First-principles data

| Compound | Space group | System | Theory | Remark | Result | measured |
|---|---|---|---|---|---|---|
| GdPt2In | P63/mmc | (10-10) surface, 3.9 Å film | HISS | - | density of states within about 0.2 eV of the Fermi energy 0.461 states/eV per atom; maximum local spin moment 7.098 μB | - |
| PtSn2TaSe8 | Pm | 2D sheet, 1-layer | HSE06+D3(BJ) | - | work function 5.3 eV | - |
| Al6Cu2Mo3Nb | P3m1 | - | optB88-vdW | - | density of states within about 0.4 eV of the Fermi energy 0.446 states/eV per atom | - |
| CuNi2Ru (11-20) surface | P-6m2 | film 3.8 angstroms in thickness | PBEsol+SOC | - | density of states within about 0.2 eV of the Fermi energy 1.528 states/eV per atom; maximum local spin moment 0.454 μB; largest single-atom μ_orb (magnitude) 0.063 μB | - |
| AlPtRhMn (110) surface | F-43m | film 8.6 angstroms in thickness | HLE17 | - | net magnetic moment μ 1.2 Bohr magnetons per atom | - |
| ordered In0.5Ga0.5Te | P3m1 | - | B1WC | - | calculated largest gap near E_F 0.976 eV; calculated energy separation between the highest filled and lowest empty states 0.976 eV | - |
| Th2S3-type Ti2O3 | - | substitutional Hf impurity at the Ti site (site 2 of 2), doped with 12.5% hafnium | evGW0@r2SCAN | - | calculated largest gap near E_F 1.778 eV | undoped Ti2O3 (corundum, R-3c): band gap = 0.1 eV (approximate, low-temperature insulating phase) |
| ordered Cd0.8Hg0.2Te | I-4m2 | - | HSE06 | - | calculated minimum direct band gap 1.125 eV | Cd0.8Hg0.2Te (alloy, F-43m): band gap = 1.05 eV (300 K, optical transmission) |
| CuPt6Hf | P4/mmm | substitutional Ni impurity at the Cu site, sublattice concentration 1/4 | r2SCAN+rVV10 | - | density of states within about 0.4 eV of the Fermi energy 0.733 states/eV per atom; spin polarization around the Fermi energy -1.31 %; maximum local spin moment 1.194 μB | - |
| HgCdSeTe (010) surface | Pmc21 | film 7.7 angstroms in thickness | r2SCAN | - | surface energy per unit area 0.2 J m⁻² | - |
| NiCu3 | I4/mmm | neutral Ni vacancy, 32-atom cell, Cu-rich | PBEsol | - | formation energy 1.2 eV | - |
| CrRu2 | C2/m | (100) surface, 18.5 Å film | v2-sregTM | - | density of states within about 0.2 eV of the Fermi energy 1.069 states/eV per atom | - |
| Ga3Au4Ba2Sb | P-4m2 | substitutional Ge impurity at the Sb site, sublattice concentration 1/4 | r2SCAN | - | a 4.773 Å; lattice parameter c 10.37 Å; average nearest-neighbor distance at the 4-coordinate dopant site 2.654 Å; volume change per atom -1.104 % | - |
| Ga5CuCo4 (110) surface | P4/mmm | film 4.0 angstroms in thickness | HSE06 | - | density of states within about 0.2 eV of the Fermi energy 0.165 states/eV per atom; maximum local spin moment 1.858 μB | - |
| AgAlTe2 | I-42d | Sc substituting for Ag, 1 in 10 | r2SCAN | - | a 6.402 Å; lattice parameter c 12.15 Å; average nearest-neighbor distance at the 4-coordinate dopant site 2.867 Å; volume change per atom 1.278 % | - |
| AlPd2 (100) surface | I4/mmm | film 13.2 angstroms in thickness | r2SCAN-L | doubtful: it includes the strain energy of another functional's geometry | surface energy per unit area 1.8 J m⁻² | - |
| LaCaSr2Te4 | P2/m | - | r2SCAN | - | average volume per atom 35 Å³ per atom | - |
| CuNi5 (101) surface | P4/mmm | film 4.8 angstroms in thickness | LDA | - | density of states within about 0.2 eV of the Fermi energy 1.862 states/eV per atom; spin polarization around the Fermi energy -78.97 %; maximum local spin moment 0.725 μB | - |
| Ge2Si3 | C2/c | (110) surface, 9.4 Å film, hydrogen-capped | r2SCAN | - | electron affinity (EA) 3.3 eV | - |
| NbTi2Ge2 (100) surface | P4/mbm | film 10.2 angstroms in thickness | r2SCAN+D3(BJ) | - | density of states within about 0.2 eV of the Fermi energy 0.759 states/eV per atom | - |
| In2SrBa2As4 | P-1 | neutral Ba vacancy, supercell of 36 atoms | r2SCAN | - | mean outward displacement of first-shell atoms from the defect site 0.093 Å; maximum displacement of a host atom from its unrelaxed position 0.246 Å | - |
| Al4NiIrRu4 (110) surface | P4mm | film 4.1 angstroms in thickness | HSE06 | - | calculated E_g 0.0 eV | - |
| SnGe4C | I-4m2 | substitutional As impurity at the Ge site (next to 2 Ge and 2 Sn), sublattice concentration 1/20 | r2SCAN+D3(BJ) | - | density of states within about 0.4 eV of the Fermi energy 0.158 states/eV per atom | - |
| Y2SiSe | R-3m | (10-10) surface, 4.7 Å film | r2SCAN | - | density of states within about 0.2 eV of the Fermi energy 0.498 states/eV per atom | - |
| Y2Mg3 | P4/mmm | neutral Mg vacancy (site 3 of 4), supercell of 40 atoms | OFR2 | - | density of states within about 0.4 eV of the Fermi energy 0.885 states/eV per atom | - |
| InAg2Au (100) surface | I4/mmm | film 6.1 angstroms in thickness | HSE06 | doubtful: it includes the strain energy of another functional's geometry | surface energy per unit area 0.9 J m⁻² | - |
| NiTaSi | R-3m | - | PBEsol | - | density of states within about 0.4 eV of the Fermi energy 0.542 states/eV per atom | - |
| L12 PuPd3 | Pm-3m | (111) surface, 7.0 Å film | r2SCAN | - | density of states within about 0.2 eV of the Fermi energy 3.465 states/eV per atom | - |
| SnGe8C | Cm | - | GFN1-xTB (tight binding) | - | density of states within about 0.4 eV of the Fermi energy 0.179 states/eV per atom | - |
| 2H-VSe2 | P63/mmc | sheet, 3 layers | LDA | doubtful: the smearing may have much effect on the result | density of states within about 0.2 eV of the Fermi energy 0.685 states/eV per atom; spin polarization around the Fermi energy -19.10 %; maximum local spin moment 0.640 μB; spin-orbit-induced magnetic anisotropy energy (positive for an easy axis) -0.123 meV/atom; magnetocrystalline anisotropy constant times film thickness, K·t (positive for an easy axis) -1.796 mJ/m²; element-resolved orbital moment for the most magnetic element -0.006 μB | - |
| ordered Mg0.5Zn0.5Se | Cm | - | HSE06 | - | calculated largest gap near E_F 2.864 eV; calculated energy separation between the highest filled and lowest empty states 2.864 eV | - |
| VPt9Pd2 | P4/mmm | Fe substituting for V, 1 in 4 | OFR2 | - | density of states within about 0.4 eV of the Fermi energy 1.283 states/eV per atom; spin polarization around the Fermi energy 2.16 %; maximum local spin moment 3.328 μB | - |